First-principles data

HSE06 predicts that beryllium cobalt oxide (BeCo2O4) (space group Fd-3m) (temperature: 300) has a lattice contribution to the thermal conductivity at 300 K, maximum over all directions (Boltzmann transport, HSE06) of 75.96 W/(m·K), an orientation-averaged phonon thermal conductivity at 300 K excluding phonon-isotope scattering (BTE with the HSE06 hybrid functional) of 76.09 W/(m·K), a four-phonon scattering fraction for heat-carrying phonons at 300 K (BTE, HSE06) of 2.0 %, a HSE06 BTE mean free path Λ_50 at 50% thermal conductivity accumulation at 300 K of 109.8 nm, a phonon thermal conductivity along a at 300 K from the BTE with HSE06 force constants of 75.96 W/(m·K) and a b-axis lattice thermal conductivity at 300 K (HSE06, phonon BTE) of 75.96 W/(m·K).
r2SCAN gives barium tin oxide (Ba3SnO) (space group Imma) an E_form of -1.62 eV atom⁻¹.
r2SCAN predicts that Hf2RhIr (space group Cmcm) has a volume per atom of 17.7 A^3/atom.
HSEsol predicts that magnesium silicon phosphide (space group Pna21) has a calculated smallest direct gap of 2.57 eV and a crystallographic density D_x of 2.30 g cm⁻³. In experiments on MgSiP2 (chalcopyrite, I-42d), the band gap is 2.34 eV (UV-vis-NIR transmittance) and the density is 2.29 g/cm³ (from lattice constants).